First-principles data

Formula; Space group; Case; measured; Theory; Remark; Result
HfTi3O8; Cmmm; N substituting for O (site 2 of 3), 12.5% N; -; HSE06; doubtful; theoretical largest eigenvalue gap in the neighborhood of the Fermi level 1.882 eV
α-quartz GeO2; P3221; neutral Ge vacancy, 27-atom cell; undoped GeO2 (hexagonal, quartz type, P3121): band gap 6.6 eV; PBEsol; doubtful; theoretical largest eigenvalue gap in the neighborhood of the Fermi level 1.484 eV
monoclinic scandium gallium aluminum nitride Sc3Ga2AlN6; Cm, No. 8; neutral vacant Sc site (site 1 of 3), supercell size: 36 atoms; -; PBEsol0; doubtful; theoretical largest eigenvalue gap in the neighborhood of the Fermi level 1.399 eV
triclinic Al5InGa2P6As2; P1, No. 1; -; -; HSE06@PBE; -; "theoretical largest eigenvalue gap in the neighborhood of the Fermi level 2.237 eV; theoretical E_gap (HOMO-LUMO) 2.237 eV"
rhombohedral zinc germanium dinitride (ZnGeN2); R3m, No. 160; neutral Ge on the Zn site, supercell size: 28 atoms; undoped ZnGeN2 (Pna21): band gap 3.3 eV (approximate value); HSE06; -; "theoretical largest eigenvalue gap in the neighborhood of the Fermi level 0.399 eV; theoretical E_gap (HOMO-LUMO) 0.168 eV; total magnetic moment per cell 0.000 μ_B; largest on-site spin moment 0.000 μ_B"
Ga2TeSe; -; Cd substitutional on Ga (next to 1 Ga and 3 Te) in a sheet, Cd doping level: 25%; -; r2SCAN; doubtful; theoretical largest eigenvalue gap in the neighborhood of the Fermi level 0.966 eV
ferroelectric orthorhombic zirconium oxide; -; N substitutional on O (3-fold site), N doping level: 12.5%; ZrO2 (phase not stated): band gap 5.8 eV (gate oxide); LDA; -; "theoretical largest eigenvalue gap in the neighborhood of the Fermi level 2.450 eV; theoretical E_gap (HOMO-LUMO) 0.271 eV"
trigonal hafnium tin sulfide HfSnS4; P-3m1, No. 164; -; -; optB88-vdW; -; "theoretical largest eigenvalue gap in the neighborhood of the Fermi level 0.827 eV; theoretical E_gap (HOMO-LUMO) 0.827 eV"
monoclinic Hf2GeSiO8; C2, No. 5; -; -; HSE06@PBE; -; "theoretical largest eigenvalue gap in the neighborhood of the Fermi level 6.615 eV; theoretical E_gap (HOMO-LUMO) 6.615 eV"
trigonal rubidium gallium vanadium fluoride Rb4GaVF12; P-3m1, No. 164; -; -; B3LYP; -; "theoretical largest eigenvalue gap in the neighborhood of the Fermi level 3.062 eV; theoretical E_gap (HOMO-LUMO) 3.062 eV"
SrMg2Bi2; P-3m1; -; -; r2SCAN; -; "theoretical largest eigenvalue gap in the neighborhood of the Fermi level 1.093 eV; theoretical E_gap (HOMO-LUMO) 1.093 eV"
monoclinic titanium orthosilicate (TiSiO4); P2, No. 3; -; -; PBE; -; "theoretical largest eigenvalue gap in the neighborhood of the Fermi level 3.889 eV; theoretical E_gap (HOMO-LUMO) 3.889 eV"
C; Fd-3m; -; band gap 5.5 eV (diamond, 298 K); PBE0@PBE; -; "theoretical largest eigenvalue gap in the neighborhood of the Fermi level 5.894 eV; theoretical E_gap (HOMO-LUMO) 5.894 eV"
trigonal In2Ga6Se5S3; P3m1, No. 156; neutral vacant Se site (site 5 of 5), supercell size: 48 atoms; -; PBEsol+D3; -; "theoretical largest eigenvalue gap in the neighborhood of the Fermi level 0.494 eV; theoretical E_gap (HOMO-LUMO) 0.494 eV"
zinc orthosilicate-II; -; Sb substitutional on Zn, site fraction 1/8; undoped Zn2SiO4 (willemite, R-3): band gap 5.4 eV; PBE; doubtful: the moment doesn't fit the electron count, so bands are partly filled on this k-mesh; "theoretical largest eigenvalue gap in the neighborhood of the Fermi level 2.023 eV; theoretical E_gap (HOMO-LUMO) 0.000 eV"
rhombohedral aluminum gallium oxide Al3GaO6; R3, No. 146; neutral vacant O site (site 1 of 2), supercell size: 40 atoms; Al3GaO6 (alloy, R-3c): band gap 7.88 eV (film, XPS energy-loss onset); PBE0@PBE; -; "theoretical largest eigenvalue gap in the neighborhood of the Fermi level 4.795 eV; theoretical E_gap (HOMO-LUMO) 4.795 eV"
rhombohedral scandium indium aluminum oxide ScInAl2O6; R3, No. 146; neutral vacant Sc site, supercell size: 40 atoms; -; PBE; -; "theoretical largest eigenvalue gap in the neighborhood of the Fermi level 2.965 eV; theoretical E_gap (HOMO-LUMO) 0.000 eV"
trigonal elemental selenium; -; -; band gap 1.74 eV (hexagonal, 300 K, direct); HSE06; -; "theoretical largest eigenvalue gap in the neighborhood of the Fermi level 1.123 eV; theoretical E_gap (HOMO-LUMO) 1.123 eV"
thallium indium sulfide-II; -; neutral vacant S site, supercell size: 28 atoms; undoped TlInS2 (C2/c): band gap 2.2 eV (indirect); HSE06@PBE; -; "theoretical largest eigenvalue gap in the neighborhood of the Fermi level 0.592 eV; theoretical E_gap (HOMO-LUMO) 0.592 eV"
rhombohedral Ga3Al2As4Sb; R3m, No. 160; neutral Sb on the As site (site 4 of 4), supercell size: 30 atoms; -; HSEsol; -; "theoretical largest eigenvalue gap in the neighborhood of the Fermi level 0.850 eV; theoretical E_gap (HOMO-LUMO) 0.850 eV"
tetragonal hafnium zirconium oxide HfZr3O8; I-42m, No. 121; neutral vacant O site (next to 2 Zr), supercell size: 24 atoms; -; HSE06@PBE; -; "theoretical largest eigenvalue gap in the neighborhood of the Fermi level 3.442 eV; theoretical E_gap (HOMO-LUMO) 1.867 eV"
GaTeCl; -; free-standing 2D crystal; -; LDA; -; "theoretical largest eigenvalue gap in the neighborhood of the Fermi level 2.249 eV; theoretical E_gap (HOMO-LUMO) 2.249 eV"
trigonal Sn4Se7S; P3m1, No. 156; -; -; HSE06+D3(BJ)-ATM; -; "theoretical largest eigenvalue gap in the neighborhood of the Fermi level 1.445 eV; theoretical E_gap (HOMO-LUMO) 1.445 eV"
monoclinic lead zirconium titanium oxide Pb3ZrTi2O9; Cm, No. 8; -; -; HSE06; -; "theoretical largest eigenvalue gap in the neighborhood of the Fermi level 3.348 eV; theoretical E_gap (HOMO-LUMO) 3.348 eV"
orthorhombic scandium indium nitride Sc5InN6; Cmmm, No. 65; S substitutional on N (site 3 of 4), site fraction 1/12; -; PBEsol; -; "theoretical largest eigenvalue gap in the neighborhood of the Fermi level 0.359 eV; theoretical E_gap (HOMO-LUMO) 0.000 eV"
monoclinic HfSi3O8; C2, No. 5; -; -; HSE06@PBE; -; "theoretical largest eigenvalue gap in the neighborhood of the Fermi level 6.899 eV; theoretical E_gap (HOMO-LUMO) 6.899 eV"
tetragonal Mg4GeSiO8; I-4, No. 82; -; -; HSE06@PBE; -; "theoretical largest eigenvalue gap in the neighborhood of the Fermi level 5.610 eV; theoretical E_gap (HOMO-LUMO) 5.610 eV"
monoclinic ZrSi2N4; Pm, No. 6; O substitutional on N (site 3 of 8), O doping level: 6.25%; -; HSE06@PBE; -; "theoretical largest eigenvalue gap in the neighborhood of the Fermi level 1.686 eV; theoretical E_gap (HOMO-LUMO) 1.359 eV; total magnetic moment per cell 1 μ_B; largest on-site spin moment 0.221 μ_B"
orthorhombic silicon(IV) selenide (SiSe2); Ibam, No. 72; -; SiSe2 (phase not stated): band gap 2.4 eV; LDA; doubtful: it relaxed to a cell whose proportions differ from the given one's by over 8%; "theoretical largest eigenvalue gap in the neighborhood of the Fermi level 1.334 eV; theoretical E_gap (HOMO-LUMO) 1.334 eV"
tetragonal cadmium mercury tin sulfide CdHgSnS4; I-4, No. 82; -; -; HSE06@PBE; -; "theoretical largest eigenvalue gap in the neighborhood of the Fermi level 1.885 eV; theoretical E_gap (HOMO-LUMO) 1.885 eV"
rhombohedral indium aluminum oxide InAlO3; R32, No. 155; Pb substitutional on In, site fraction 1/8; -; PBE; -; "theoretical largest eigenvalue gap in the neighborhood of the Fermi level 1.235 eV; theoretical E_gap (HOMO-LUMO) 0.000 eV"
monoclinic GeSi2N4; Pm, No. 6; neutral vacant N site (site 8 of 8), supercell size: 28 atoms; -; PBEsol; -; "theoretical largest eigenvalue gap in the neighborhood of the Fermi level 1.770 eV; theoretical E_gap (HOMO-LUMO) 0.000 eV"